Calculated properties

At the LDA level, Cr3MnSi4 in R3 (remark: doubtful) shows a largest spin moment on one atom of 0.242 μB.
According to PBE, Mn3Pt8Ni12Si6 in Fm-3m has a largest spin moment on one atom of 3.880 μB.
At the LAK level, CsMoH3 in Pm-3m shows a largest spin moment on one atom of 3.497 μB.
At the optB88-vdW level, FePS3 in C2/m (-2.4% biaxial strain parallel to (001)) (remark: not the ground state) shows a largest spin moment on one atom of 3.231 μB, an energy relative to the unstrained cell of 11.35 meV/atom and a mean in-plane stress, positive in tension of -3.947 GPa. Experiment gives unstrained FePS3 (monoclinic layered, C2/m) an ordered moment of 4.52 μB (single crystal, for Fe, 2 K, single-crystal neutron diffraction).
At the HSE06 level, olivine LiFeAsO4 shows a largest spin moment on one atom of 3.691 μB.
According to PBE, Mn6PAs3 in Cmc21 has a largest spin moment on one atom of 2.970 μB.
At the PBE+U level, SrCo2Si2O8 in C2 shows a largest spin moment on one atom of 3.070 μB.
According to HSE06, NbZrCrN3 in P3m1 has a largest spin moment on one atom of 2.379 μB.
At the PBE level, ScFe6Ge6 in P6/mmm shows a largest spin moment on one atom of 1.850 μB. As measured, it has an ordered moment of 1.52 μB (for Fe, 2 K, powder neutron diffraction).
According to HSE06, Sr2HfFeO6 in Fm-3m has a largest spin moment on one atom of 1.787 μB.
At the PBE+U level, Ba2MnO3 in C2/c shows a largest spin moment on one atom of 4.440 μB.
According to PBE, MnGeO3 in R3c has a largest spin moment on one atom of 4.790 μB. Experiment gives MnGeO3 (orthorhombic, Pbca) an ordered moment of 4.37 μB (for Mn, 1.1 K, Mn I site).